Q: What does HSE06 give for TlSe-type KInS2 [I4/mcm]?
A: The calculated min. direct gap is 3.30 eV.

Q: What does HSE06 give for AcOCl [P4/nmm, tetragonal]?
A: The calculated min. direct gap is 5.89 eV and the density is 7.17 g/cm^3.
Experimentally, it has a density of 7.23 g/cm³ (tetragonal).

Task: estimate the HSE06 result for orthorhombic LiMgN.
Answer: calculated min. direct gap 3.48 eV
When LiMgN (alloy, Fm-3m) is measured, the band gap is 3.2 eV (photoacoustic spectroscopy).

Task: estimate the r2SCAN+U result for BaY2CoO5 [Immm, orthorhombic].
Answer: calculated min. direct gap 2.43 eV

Task: estimate the HSE06 result for Li3Y2As2P [P-3m1, trigonal].
Answer: calculated min. direct gap 1.27 eV

Task: estimate the HSE06 result for YAcPtS3 [Cmcm, orthorhombic].
Answer: calculated min. direct gap 1.42 eV

Q: What does HSE06 give for KMn3O4 [I-4, tetragonal]?
A: The calculated min. direct gap is 2.52 eV and the density is 4.08 g/cm^3.

Q: What does HSE06 give for KNbI3Br3 [R3m]?
A: The calculated min. direct gap is 1.27 eV.

Q: What does r2SCAN+rVV10 give for CsMnBr2Cl3 [Imma, orthorhombic]?
A: The calculated min. direct gap is 1.48 eV.

Q: What does HSE06 give for BaOs2O6 [P-31m]?
A: The calculated min. direct gap is 2.37 eV and the density is 7.46 g/cm^3.

Q: What does r2SCAN+rVV10 give for Sr2ZrCl8 [P-1]?
A: The calculated min. direct gap is 3.64 eV.

Q: What does HSE06 give for 2H-CuAlO2 [P63/mmc, hexagonal]?
A: The calculated min. direct gap is 3.94 eV.

Q: What does HSE06 give for CsNaPtP2 [Cmcm, orthorhombic]?
A: The calculated min. direct gap is 1.15 eV.

Task: estimate the HSE06 result for Li2CrN2 [Ibam].
Answer: calculated min. direct gap 1.71 eV

Task: estimate the HSE06 result for scheelite SrWO4 [I41/a].
Answer: calculated min. direct gap 6.06 eV and calculated band gap with SOC 6.02 eV

Q: What does HSE06 give for Ba10Tb6O15I8 [Pmmm, orthorhombic] (remark: 4f levels left out)?
A: The calculated min. direct gap is 4.10 eV.